Simulation summary

We ran optPBE-vdW on cubic NbAgCo4 (F-43m) and found that its cell volume per atom is 13 Å^3/atom.

We ran PET-OMat-S (machine-learned potential) on monoclinic copper germanium sulfide (Cc) (+1% (010) biaxial strain) and found that its cell volume per atom is 19 Å^3/atom.

We ran DFT (PBEsol) on tetragonal MgIr2In (P4/mmm) and found that its cell volume per atom is 16 Å^3/atom.

When orthorhombic In4AlP4Sb (Imm2) is calculated with r2SCAN meta-GGA, the cell volume per atom is 26 Å^3/atom.

When trigonal MgCd4ZnTe6 (P3m1) is calculated with r2SCAN meta-GGA, the cell volume per atom is 34 Å^3/atom.

When Mg2CdO3 (P-3m1) is calculated with HSE12, the cell volume per atom is 10 Å^3/atom.

When orthorhombic rubidium hydrogen sulfide (Cmcm) (+1% (001) biaxial strain) is calculated with BEEF-vdW, the cell volume per atom is 28 Å^3/atom.

We ran DFT (PBEsol) on NaAgS (F-43m) and found that its cell volume per atom is 20 Å^3/atom.

We ran Stillinger-Weber (force field) on Cd4SSe2Te (R3m) and found that its cell volume per atom is 28 Å^3/atom.

When tetragonal Ti2AgCu (P4mm) is calculated with PET-MAD-S 1.6 (machine-learned potential), the cell volume per atom is 16 Å^3/atom.

We ran r2SCAN meta-GGA on hexagonal Ta5VN6 (P-6) and found that its cell volume per atom is 11 Å^3/atom.

When trigonal Pd2In3 (P-3m1) (-1.6% (0001) biaxial strain) is calculated with TM, the cell volume per atom is 19 Å^3/atom.

We ran DFT (PBEsol) on monoclinic Cs2MoO2S2 (C2/c) (-3.6% (001) biaxial strain) and found that its cell volume per atom is 27 Å^3/atom.

We ran r2SCAN meta-GGA on tetragonal SiGe (P4322) (+1.2% strain applied along the [001] axis) and found that its cell volume per atom is 21 Å^3/atom.

When CuHg2GaTe2SeS (P1) is calculated with HISS+SOC, the cell volume per atom is 27 Å^3/atom.

We ran SevenNet-l3i5 (machine-learned potential) on tetragonal Zn2InGa (P4/mmm) and found that its cell volume per atom is 19 Å^3/atom.

When hexagonal Ti4AuC2S (P-6m2) is calculated with DFT (PBEsol), the cell volume per atom is 13 Å^3/atom.

We ran PET-MAD-S 1.6 (machine-learned potential) on MgZn2CdS2Se2 (Pm) and found that its cell volume per atom is 23 Å^3/atom.

When CsK3H4 (I4/mmm) is calculated with DFT-LDA, the cell volume per atom is 23 Å^3/atom.

We ran r2SCAN meta-GGA on Mg5Se4Te (R3m) and found that its cell volume per atom is 28 Å^3/atom.

When tetragonal Y2PtZn (P4/mmm) is calculated with optB86b-vdW, the cell volume per atom is 22 Å^3/atom.

We ran DFT-LDA on monoclinic K2PtSeS (C2/c) and found that its cell volume per atom is 24 Å^3/atom.

We ran HISS on trigonal BaCa2Bi2 (P-3m1) and found that its cell volume per atom is 41 Å^3/atom.

We ran DFT (PBEsol) on trigonal VSiGe (P3212) and found that its cell volume per atom is 13 Å^3/atom.

We ran SevenNet-0 (machine-learned potential) on rhombohedral NaRhF6 (R-3) (-2.4% (0001) biaxial strain) (remark: doubtful: it relaxed to a cell whose proportions differ from the given one's by over 8%) and found that its cell volume per atom is 15 Å^3/atom.

We ran DFT (PBEsol) on tetragonal ScAlN2 (P-4m2) (+1% (110) biaxial strain) and found that its cell volume per atom is 12 Å^3/atom.

When hexagonal Ta4V3 (P6/mmm) is calculated with PET-OMAD-S (machine-learned potential), the cell volume per atom is 16 Å^3/atom.

When hexagonal InHBr2 (P63/mmc) is calculated with rVV10, the cell volume per atom is 22 Å^3/atom.

We ran r2SCAN meta-GGA on V3Fe (Pm-3n) and found that its cell volume per atom is 12 Å^3/atom.

We ran AM05 on monoclinic Cs4Sn4Br5Cl7 (Pm) and found that its cell volume per atom is 36 Å^3/atom.

When cubic Ba2AlVO6 (Fm-3m) is calculated with AM05, the cell volume per atom is 12 Å^3/atom.

As measured, SrAl2O4 (P21) at ambient pressure has a volume of 13.71 Å³/atom (diffraction). We ran DFT (PBEsol) on orthorhombic strontium aluminate (Pnma) (at p = 5 GPa) and found that its cell volume per atom is 10 Å^3/atom.